At the DFT (PBE) level, CoMn<sub>2</sub>Ni<sub>12</sub>Pt [I4/mmm] shows a magnetic moment per atom of 1.01 μB per atom. At the PBE+D3(BJ) level, B2 HgLi shows a cell volume per atom of 17.1 A^3/atom. Measurements on it find a volume of 17.76 Å³/atom (diffraction). At the DFT (PBEsol) level, C<sub>5</sub>GeSi<sub>4</sub> [I-4m2] shows a density ρ of 3.826 g cm⁻³, a mean NN distance of 1.897 Å, a length of lattice vector a of 3.111 Å, a unit-cell parameter c of 21.98 Å and a ⟨d<sub>NN</sub>⟩ (Ge site, 4-fold coordination) of 1.955 Å. According to EAM (force field), CoFe<sub>2</sub>Pd [P4/mmm] has a cell volume per atom of 12.4 A^3/atom. According to r2SCAN meta-GGA, Nb<sub>2</sub>O<sub>5</sub>Rb [Cmmm] has a cell volume per atom of 12.8 A^3/atom. According to PET-OMAD-S (machine-learned potential), Ge<sub>3</sub>Pt<sub>4</sub>Si<sub>3</sub> [P-6m2] (uniaxially strained by +1% along [11-20]) has a strain energy of 0.453 meV atom⁻¹ and an axial stress under uniaxial loading (tensile positive) of 0.822 GPa. At the DFT (PBEsol) level, Br<sub>6</sub>Cs<sub>2</sub>InP [P4/mmm] (remark: doubtful) shows an electronic DOS in a window of about ±0.2 eV centered on the Fermi energy of 0.136 states/eV per atom. According to DFT (PBEsol), SrCaHfPbO6 [F-43m] has an average electron effective mass of 0.31 m_e. At the DFT (PBE) level, FeGa<sub>2</sub>Ru [P4/mmm] (P = 6 GPa) shows a cell volume per atom of 12.8 A^3/atom. According to r²SCAN+rVV10, Hf<sub>2</sub>N<sub>6</sub>TiZr<sub>3</sub> [P3m1] (biaxially strained by -3.6% in the (0001) plane) has an electronic DOS in a window of about ±0.4 eV centered on the Fermi energy of 0.307 states/eV per atom. According to DFT (PBEsol), O<sub>6</sub>SnSr<sub>2</sub>Ti [I4/m] (P = 2.5 GPa) has a cell volume per atom of 12.3 A^3/atom. At the DFT (PBE) level, M'-type O<sub>4</sub>TaY (remark: without LO-TO splitting) shows a maximum zone-center phonon frequency (no LO-TO splitting) of 788 cm-1. Measurements on O4TaY (P2/c) find a highest zone-centre phonon of 818 cm⁻¹ (M' (modified monoclinic), powder, Raman-active modes only, Raman spectroscopy). According to r2SCAN meta-GGA, zinc blende GeSi [F-43m] has a cell volume per atom of 21.4 A^3/atom. At the PBE+D3(BJ) level, HfPtS4 [P2/m] (-2% uniaxial strain along [100]) shows a first-shell Pt bond distance (max.) of 2.439 Å and a mean transverse normal strain of 0.263 %. At the GW (G₀W₀@PBEsol) level, ScIn2GaN4 [P3m1] shows a calculated minimum direct band gap of 1.285 eV. According to r2SCAN meta-GGA, HMg<sub>2</sub>P [P-6m2] (P = 6 GPa) has a cell volume per atom of 17.5 A^3/atom.